First-principles data

rutile GeO$_{2}$ (P4$_{2}$/mnm, no. 136), [001], [110] shear strain component = +6.75% by PBEsol (remark: doubtful: two programs disagree under PBEsol) → calculated E$_{g}$ 1.40 eV [experiment: unstrained GeO2 (rutile, P42/mnm): band gap 4.68 eV (10 K, optical absorption)]
Lu3CoNi2 (P4/mmm) by HSE06 → calculated E$_{g}$ 0.00 eV
Co5NiPt3 (P31m) by HSE06 → calculated E$_{g}$ 0.00 eV
HfTaAsP (P63mc) by HSE06 → calculated E$_{g}$ 0.00 eV
SrThBr$_{6}$ (C2/m, no. 12), at the lattice parameters of CaThBr$_{6}$ by TASK → calculated E$_{g}$ 4.84 eV
Ba$_{4}$BiSbO$_{8}$ (Cmmm, no. 65) by r2SCAN+D3(BJ) → calculated E$_{g}$ 2.13 eV
W$_{2}$SO$_{5}$ (P4mm, no. 99), +1% biaxial strain parallel to (110) by r2SCAN → calculated E$_{g}$ 0.89 eV
GeSi$_{2}$ (I4$_{1}$/amd, no. 141), ε_[100] = -2%, uniaxial by GFN1-xTB (tight binding) (remark: doubtful: the gap is so narrow that the bands may be crossed or inverted) → calculated E$_{g}$ 0.10 eV
ordered Si$_{0.5}$Sn$_{0.5}$ (P3m1, no. 156) by HISS → calculated E$_{g}$ 0.00 eV
Ta$_{2}$Si$_{3}$C$_{5}$ (P3m1, no. 156) by SCAN → calculated E$_{g}$ 0.00 eV
Mg$_{2}$Hf$_{2}$GeO$_{8}$ (C2, no. 5) by sX-LDA → calculated E$_{g}$ 5.00 eV
K$_{4}$CdAs$_{2}$ (R$\bar{3}$m, no. 166), P = 2 GPa by LAK → calculated E$_{g}$ 1.18 eV
Ge$_{6}$Se$_{5}$Te (C2/m, no. 12) by HISS+SOC → calculated E$_{g}$ 0.41 eV
1T-SiTe$_{2}$, -1.2% biaxial strain parallel to (0001) by rVV10 → calculated E$_{g}$ 0.00 eV
Mn$_{2}$CoNi (I$\bar{4}$m2, no. 119) by PBEsol+DMFT → calculated E$_{g}$ 0.00 eV
MgAg$_{2}$SiSe$_{4}$ (I$\bar{4}$, no. 82) by HSE06 → calculated E$_{g}$ 2.18 eV
CdY$_{3}$N (Pm$\bar{3}$m, no. 221) by PBEsol → calculated E$_{g}$ 0.00 eV
Mg$_{2}$ZnN$_{2}$ (I4/mmm, no. 139) by HSE06 → calculated E$_{g}$ 1.31 eV
TaHfRu6 (P4/mmm) by HISS+SOC → calculated E$_{g}$ 0.00 eV
Cs$_{4}$GaBr$_{5}$ (I4, no. 79) by r2SCAN0 → calculated E$_{g}$ 5.53 eV
Zn$_{5}$S$_{3}$SeTe (R3m, no. 160) by PBEsol → calculated E$_{g}$ 0.22 eV
HfPt$_{2}$Se$_{6}$ (P$\bar{3}$m1, no. 164), P = 8 GPa by HSE06+D3(BJ) → calculated E$_{g}$ 0.00 eV
Lu$_{4}$S$_{3}$O$_{4}$ (Amm2, no. 38) by HSE06 → calculated E$_{g}$ 2.99 eV
AuHS (Aem2) by HSE06+D3(BJ) → calculated E$_{g}$ 2.61 eV
PdRhIn$_{2}$ (Fm$\bar{3}$m, no. 225), at the lattice parameters of PdNiIn$_{2}$ by PBEsol → calculated E$_{g}$ 0.00 eV
In3AlAs2Sb2 (P3m1), +2% uniaxial strain along [0001] by HSE06 → calculated E$_{g}$ 0.00 eV
orthorhombic BaSi2 (Pnma) by HSE06 → calculated E$_{g}$ 1.37 eV [experiment: band gap 1.24 eV (diffuse reflectance)]
Zr$_{2}$AlN (R$\bar{3}$m, no. 166), at the lattice parameters of Ti$_{2}$AlN by HSE06 → calculated E$_{g}$ 0.00 eV
TaNb$_{2}$P$_{3}$ (I4$_{1}$md, no. 109) by HISS → calculated E$_{g}$ 0.00 eV
Ba$_{2}$Zn$_{2}$AsSbF$_{2}$ (P4mm, no. 99) by HSE06 → calculated E$_{g}$ 0.56 eV
NiC$_{2}$N$_{2}$SeS (Cm, no. 8) by rVV10 → calculated E$_{g}$ 0.36 eV
Li$_{2}$ZnGeSe$_{4}$ (I$\bar{4}$2m, no. 121) by TM → calculated E$_{g}$ 1.52 eV [experiment: Li2ZnGeSe4 (Pc): band gap 2.5 eV (powder, diffuse reflectance)]